Simulation summary

compound	space group	system	theory	remark	VBM depth below vacuum [eV]	observed
(10-10)-oriented Cs2MgCdBr6 surface	#164	slab thickness = 6.6 Å	r2SCAN meta-GGA	-	6.08	-
(001)-oriented Sc2TaNbO8 surface	#71	slab thickness = 3.4 Å	DFT (PBEsol)	-	6.43	-
InGaSe2	#6	freestanding sheet, 2-layer-thick film	PBE+D3(BJ)	doubtful	5.71	-
(11-20)-oriented InAlPAs surface	#160	slab thickness = 4.1 Å	PBE+D3(BJ)	-	5.43	-
(100)-oriented InGaAlN3 surface	#4	slab thickness = 9.8 Å	r2SCAN+D3(BJ)	-	5.62	-
(0001)-oriented β-Ge3N4 surface	-	slab thickness = 7.7 Å	DFT (PBEsol)	-	5.98	-
Pt4Se5S3	-	freestanding sheet	rSCAN	doubtful	6.10	-
ScInN2	-	(11-20)-cut slab, ~7 Å thick, outermost Sc replaced by Y	RPBE	-	4.07	-
(100)-oriented tetragonal Sr2MgWO6 surface	-	slab thickness = 5.5 Å	DFT-LDA	-	5.22	-
HfSnS4	Imma	(110) surface, 10.4 Å film	DFT (PBE)	-	6.22	-
Sb4SeS5	#8	freestanding sheet, 2-layer-thick film	PBE+D3	doubtful	5.49	-
2H-MoTe2	#194	freestanding sheet, number of layers: 1	rev-vdW-DF2	-	5.06	MoTe2 (P63/mmc): ionisation energy = 4.9 eV ((0001) face, photoemission)
(110)-oriented Mg3Zn2O5 surface	#139	slab thickness = 4.2 Å	B3LYP	-	6.07	-
TiO2	Pnma	(001) surface, 4.5 Å film	DFT (PBEsol)	-	6.42	TiO2 (P42/mnm): ionisation energy = 7.36 eV (single crystal, (001) face, photoelectron spectroscopy)
(001)-oriented Sc2InN3 surface	#71	slab thickness = 9.7 Å	DFT-LDA	-	3.80	-
(100)-oriented In3P2As surface	#44	slab thickness = 6.3 Å	r2SCAN+D4	-	5.32	-